CsCl-type AlRh, under biaxial strain of -1% in the (110) plane
functional: r2SCAN
DOS within ~0.2 eV of EF: 0.258 states/eV per atom
mean Fermi speed: 5.886 10⁵ m/s
strain-induced change in total energy: 3.641 meV/atom
average in-plane normal stress (+ tensile, − compressive): -4.367 GPa

zinc-blende CuBr
functional: PBE0
theoretical lowest direct bandgap: 2.111 eV
measured: band gap = 3.08 eV (direct)

Sn3VS2Se6 (No. 156)
functional: r²SCAN+rVV10
E_form: -0.53 eV atom⁻¹

AuSr2AsO6 (No. 12), under biaxial strain of -0.75% in the (010) plane
functional: LMBJ
theoretical lowest direct bandgap: 2.646 eV

TaTi5 (No. 38)
functional: r2SCAN
atomic volume: 17.5 Å^3/atom

TiSe2 (R3m)
functional: rVV10
theoretical bandgap: 0.00 eV
measured: TiSe2 (P-3m1): band gap = 0.07 eV

ordered GeSe0.5Te0.5 (No. 8)
functional: mBJ
remark: doubtful
harmonic mean of the directional hole effective masses: 0.217 m₀

Bi2Ca5O2 (No. 123), under biaxial strain of +1.2% in the (001) plane
functional: RS-DDH
optical absorption threshold at 10 per micron: 2.009 eV
R at 589 nm: 29.50 %
refractive index at a wavelength of 589 nm: 3.268
imaginary refractive index (589 nm): 0.572
refractive index at a wavelength of 193 nm: 1.295
imaginary refractive index (193 nm): 1.610

Al2BP2As (I-4m2)
functional: r2SCAN
GH: 61.29 GPa
Young's modulus (Voigt–Reuss–Hill average): 152.7 GPa
single-crystal elastic constant C11: 186.6 GPa
single-crystal elastic constant C12: 33.66 GPa
single-crystal elastic constant C13: 67.60 GPa

La3Co2O7 (I4/mmm)
functional: r²SCAN-L
remark: doubtful
DOS within ~0.4 eV of EF: 0.360 states/eV per atom
electron spin polarization in an energy window around EF: 7.91 %
largest on-site spin moment: 0.590 μ_B

ordered Al0.5Ga0.5N (No. 11)
functional: r²SCAN+rVV10
theoretical bandgap: 0.00 eV

HgIr7 (No. 225), under biaxial strain of -1% in the (111) plane
functional: MS2
DOS within ~0.2 eV of EF: 0.980 states/eV per atom
strain-induced change in total energy: 6.614 meV/atom
average in-plane normal stress (+ tensile, − compressive): -7.378 GPa

Mo2MgCaN6 (No. 1), under biaxial strain of +1% in the (010) plane
functional: vdW-DF
harmonic mean of the directional hole effective masses: 0.993 m₀

MoTe2 (No. 187), under an applied pressure of 2 GPa
functional: vdW-DF-cx
CBM effective mass: 0.50 m₀

In2NaAgTe4 (No. 121), same cell size and shape as AgCuIn2Te4
functional: MS2
theoretical lowest direct bandgap: 0.705 eV

MnFe3PtNi (Pm)
functional: LAK
DOS within ~0.2 eV of EF: 0.620 states/eV per atom
electron spin polarization in an energy window around EF: -60.71 %
largest on-site spin moment: 3.374 μ_B

BaSr3S4 (P4/mmm)
functional: PBEsol
remark: without LO-TO splitting
maximum zone-center phonon frequency (no LO-TO splitting): 251 1/cm

Au4FeV (No. 65)
functional: LDA
remark: doubtful
DOS within ~0.4 eV of EF: 0.918 states/eV per atom
largest on-site spin moment: 2.445 μ_B

Ni2Pd2PtFe2 (No. 12)
functional: TM
DOS within ~0.2 eV of EF: 0.854 states/eV per atom
electron spin polarization in an energy window around EF: -71.16 %
largest on-site spin moment: 3.039 μ_B

W3B4 (Immm)
functional: HSE06
DOS within ~0.2 eV of EF: 0.312 states/eV per atom

Mg4KSb3 (No. 166)
functional: r2SCAN
theoretical bandgap: 0.98 eV

PdFe2B2 (No. 127)
functional: HSE06
net magnetization: 1.13 μB per atom

Al6Te2Se3S (P3m1)
functional: HSEsol
theoretical bandgap: 1.56 eV

In2Ir2Ca (No. 139), input structure in space group I4/mmm
functional: PBEsol
atomic volume: 21.2 Å^3/atom

Cr3Sn (Pm-3n)
functional: LAK
DOS within ~0.2 eV of EF: 0.892 states/eV per atom

CdZn3Mg4Se8 (No. 5)
functional: r2SCAN
harmonic mean of the directional hole effective masses: 0.430 m₀

C9H8BrNO2 (No. 2), under an applied pressure of 4 GPa
functional: r²SCAN+D3(BJ)
remark: doubtful: the cell isn't fully relaxed
CBM effective mass: 4.66 m₀

Al5In2P3Sb4 (No. 160)
functional: HSE06
theoretical lowest direct bandgap: 0.434 eV

PdGeS (Pca21)
functional: mBJ
median of the energy distribution of optical transitions: 2.442 eV

CuSbS (No. 31)
functional: r2SCAN
theoretical bandgap: 0.00 eV

Mn5Ge (No. 155)
functional: RPA@PBEsol
remark: not the ground state; doubtful: it includes the strain energy of another functional's geometry
E_form: -0.02 eV atom⁻¹

NiSrSb2O6 (No. 146)
functional: r²SCANh
net magnetization: 0.20 μB per atom